DFT results

compound; symmetry; system; method; remark; result; experiment
AgCr4Te8Zn; F-43m, cubic; -; r²SCAN; -; incompressibility 56 GPa; -
HfSSe2TaTe; Pm, monoclinic; +1.2% biaxial strain in the (001) plane; rVV10; -; "density of states within about 0.4 eV of the Fermi energy 0.495 states/eV per atom; energy relative to the unstrained structure 2.931 meV/atom; half-trace of the in-plane stress tensor (compression negative) 1.509 GPa"; -
BaPb5; P6/mmm, hexagonal; on the lattice of BaSn5; r²SCAN; without LO-TO splitting; ω_max(Γ) 113 cm-1; -
beta1-Cu3Al; Fm-3m; -; HSE06; -; "density of states within about 0.2 eV of the Fermi energy 0.211 states/eV per atom; mean magnitude of the group velocity on the Fermi surface 14.95 10⁵ m/s"; -
Sb3Sn; R-3m, rhombohedral; +1% uniaxial strain along [11-20]; LDA; -; density of states within about 0.2 eV of the Fermi energy 0.314 states/eV per atom; -
Ba2LuO6W; P4/mmm, tetragonal; P4/mmm order with 33% unlike pairs; r²SCAN; -; "calculated density 8.256 g/cm³; mean nearest-neighbor separation 2.195 angstrom"; -
CoCrPPt4; P4/mmm, tetragonal; -; BEEF-vdW; -; net magnetization 0.67 Bohr magnetons per atom; -
MnPd8; I4/mmm, tetragonal; -0.5% biaxial strain in the (110) plane; HSE06; -; "density of states within about 0.2 eV of the Fermi energy 0.432 states/eV per atom; DOS spin polarization near E_F -59.38 %; maximum atom-resolved spin moment 4.431 μB; energy relative to the unstrained structure 0.468 meV/atom; half-trace of the in-plane stress tensor (compression negative) -0.999 GPa"; -
V2MnGa; Ama2; -; RPA@r2SCAN; -; E_f -0.28 eV per atom; -
Al3Co4Ni; P4mm, tetragonal; -; PET-OMat-S (machine-learned potential); -; average volume per atom 12.0 Å^3/atom; -
C3In3Sc; P63/mmc, hexagonal; -; HSE06; -; average volume per atom 15.3 Å^3/atom; -
Hg4Zn3Te7; R3m; R3m order with 14% unlike pairs; PBEsol; -; average volume per atom 31.7 Å^3/atom; -
delafossite CoO2Pd; -; +1.5% shear strain between [1-100] and [0001]; optB86b-vdW; -; computed band gap E_g 0.00 eV; unstrained CoO2Pd (delafossite, R-3m): band gap 0 eV (metallic, no gap)
Al3CuTi2; P63/mmc, hexagonal; +1.2% shear strain between [11-20] and [0001]; r²SCAN; doubtful; "energy relative to the unstrained structure 0.602 meV/atom; shear stress 1.063 GPa"; -
Al3As2B4P5; Imm2, orthorhombic; +1.5% biaxial strain in the (010) plane; HSE06; -; computed direct band gap 0.837 eV; -
SrZrSeO6; P312; on the lattice of SrZrTeO6; DD-r2SCANH; -; computed band gap E_g 4.65 eV; -
Li2HgSiS3Se; Cm; -; PBEsol; without LO-TO splitting; ω_max(Γ) 520 cm-1; -
Ag3Cu3P2S8; P1, triclinic; -; B1WC; -; computed direct band gap 2.463 eV; Ag1.5Cu1.5PS4 (alloy, Pmn21): band gap 2.37 eV (diffuse reflectance)
BSn3Zr5; P63/mcm, hexagonal; +0.5% uniaxial strain along [1-100]; r²SCAN; -; average volume per atom 20.6 Å^3/atom; -
NpCl3; P63/m; -; revM06; -; computed band gap E_g 5.27 eV; -
Fe2Hf; Fd-3m, cubic; spins parallel; HSEsol; -; maximum atom-resolved spin moment 2.704 μB; -
Ga5LuNi; P4/mmm, tetragonal; +3% biaxial strain in the (001) plane; HSE06; -; computed band gap E_g 0.00 eV; -
InAl6Sb7; R3; on the lattice of InGa6Sb7; HSEsol; -; "computed direct band gap 1.993 eV; directional harmonic mean hole mass ⟨1/m_h*⟩⁻¹ 0.184 m_e"; -
GeTaV; I4/mmm, tetragonal; -; LDA; -; average volume per atom 14.7 Å^3/atom; -